Computed values

Formula, Space group, System, Theory, Remark, Result, measured
Ga₆AlP₆As, R3m, pressurized to 3 GPa, HSE06, -, volume per atom 20.0 A^3/atom, -
PbSe, Pm3̄m, pressurized to 2 GPa, LDA, doubtful, DOS within ~0.2 eV of E_F 0.532 states/eV per atom, -
SrPd₄O₈, R3̄m, (0001) in-plane biaxial strain of +3%, PET-MAD-S 1.6 (machine-learned potential), -, volume per atom 15.2 A^3/atom, -
Rh4CoPtAl6, P4/mmm, -, LDA, doubtful: it includes the strain energy of another functional's geometry, formation energy from the elements -1.00 eV per atom, -
NaLaHf₂O₆, R3, -, optB88-vdW, -, formation energy from the elements -3.61 eV per atom, -
Pb₃MgTeSSe₂, C2/m, -, r²SCAN, -, hole effective mass (harmonic mean over directions) 0.358 m₀, -
VRuFeIn, F4̄3m, -, r²SCAN, "doubtful: a missing or small moment may come from starting with too little spin, or none", calculated density 9.591 g cm⁻³; mean nearest-neighbour distance 2.628 Å; a-axis lattice constant 6.068 Å; mean distance d_avg of the 8 nearest atoms from the V site 2.628 Å, -
Ru₃AlCo₃, R3m, -, PBEsol+DMFT, not the ground state, theoretical energy gap 0.00 eV, -
Cu₂AlIn₅P₄S₄, I4̄2m, -, HSE06, -, volume per atom 22.8 A^3/atom, -
Bi₂Te₃, R3̄c, -, r²SCAN, -, formation energy from the elements -0.17 eV per atom, "Bi2Te3 (R-3m): formation enthalpy = -79.21 kJ/mol (powder, 298 K, EMF of concentration cells)"
Ag2CdSTe, P3m1, -, PET-OMat-S (machine-learned potential), -, formation energy from the elements -0.16 eV per atom, -
Ni₃Tl₂SeS, R3m, lattice fixed to that of Pd₃Tl₂SeS, PBEsol, -, DOS within ~0.2 eV of E_F 0.879 states/eV per atom; Hill-averaged shear modulus G_H 8.18 GPa; Hill Young's modulus E_H 21.94 GPa; C11 33.82 GPa; C12 24.60 GPa; C13 13.44 GPa, -
SrLiSb, P6₃/mmc, -, HSE06, -, lowest ω_opt(Γ) (< 0 if imaginary) 80.80 cm⁻¹, -
Rb₄HClBr₂, P2/m, -, PBEsol, -, lowest ω_opt(Γ) (< 0 if imaginary) 34.39 cm⁻¹; mean high-frequency relative permittivity 2.614; direction-averaged n(0) 1.617, -
PtAg₃, Pm3̄m, "+2.4% shear, axes [001] and [110]", HSE06, -, theoretical energy gap 0.00 eV, -
Ce2S2Te, P-3m1, -, PBEsol, without LO-TO splitting, highest phonon wavenumber at q = 0 (without LO–TO splitting) 267 cm⁻¹, -